Calculated properties

## Zr3Mo intermetallic (space group Imma)
DFT-HSE06 results
cell volume per atom: 21 Å^3/atom

## PbCa2SrTe3Se (space group Pm)
PET-MAD-S 1.6 (machine-learned potential) results
cell volume per atom: 33 Å^3/atom

## VRuCo2 (space group P4/mmm)
DFT-r2SCAN results
cell volume per atom: 12 Å^3/atom

## NaCl-type SnS
DFT-PBEsol results
cell volume per atom: 24 Å^3/atom
experiment: volume = 24.39 Å³/atom (diffraction)

## SnHf3Se5Te3 (space group P3m1)
rVV10 results
cell volume per atom: 28 Å^3/atom

## lanthanum gold telluride LaAuTe (space group P4/nmm)
HISS results
cell volume per atom: 29 Å^3/atom

## VGe2W3 (space group P4/mmm)
AM05 results
cell volume per atom: 15 Å^3/atom

## ordered Mg0.2Hg0.8S0.2Te0.8 (space group I-4m2), at 4.5 GPa
DFT-PBEsol results
cell volume per atom: 30 Å^3/atom

## Mn6Zn2CN (space group Fm-3m)
DFT (LDA) results
cell volume per atom: 10 Å^3/atom

## wurtzite CdO
DFT (LDA) results
cell volume per atom: 16 Å^3/atom
experiment: CdO (Fm-3m): volume = 12.95 Å³/atom (diffraction)

## Bi2TeO6 (space group Ccce)
DFT-r2SCAN results
cell volume per atom: 14 Å^3/atom

## hexagonal close-packed Ir
PET-OMAD-S (machine-learned potential) results
cell volume per atom: 14 Å^3/atom
experiment: Ir (Fm-3m): volume = 14.15 Å³/atom (diffraction)

## NiSr2BaSi2O8 (space group P-3m1)
MACE-MPA-0 (machine-learned potential) results
cell volume per atom: 13 Å^3/atom

## AlPO4 (space group I-4)
DFT-PBEsol results
cell volume per atom: 16 Å^3/atom
experiment: AlPO4 (P3221): volume = 12.88 Å³/atom (298 K, diffraction)

## LiMoOsIn intermetallic (space group F-43m)
mBEEF results
cell volume per atom: 15 Å^3/atom

## titanium tin platinum selenide TiSnPtSe6 (space group P312), at 1.5 GPa
optB86b-vdW results
cell volume per atom: 23 Å^3/atom

## ordered Ge0.25Si0.75O2 (space group C2/m)
PET-OMAD-S (machine-learned potential) results
cell volume per atom: 8 Å^3/atom

## NiPtAl2 intermetallic (space group I-4m2)
DFT-HSE06 results
cell volume per atom: 13 Å^3/atom

## ordered TiSi0.5Ge0.5 (space group Amm2)
LAK results
cell volume per atom: 16 Å^3/atom

## Ag2Al intermetallic (space group I4/mmm)
optB88-vdW results
cell volume per atom: 17 Å^3/atom

## CaLaIn4 intermetallic (space group Imm2)
DFT-r2SCAN results
cell volume per atom: 28 Å^3/atom

## CrPb2 intermetallic (space group P6222)
SevenNet-l3i5 (machine-learned potential) results
remark: not the ground state
cell volume per atom: 26 Å^3/atom

## lutetium sulfide Lu4S (space group R-3m)
MS1 results
cell volume per atom: 26 Å^3/atom

## calcium platinum telluride CaPtTe (space group I41md)
SCAN+rVV10 results
cell volume per atom: 24 Å^3/atom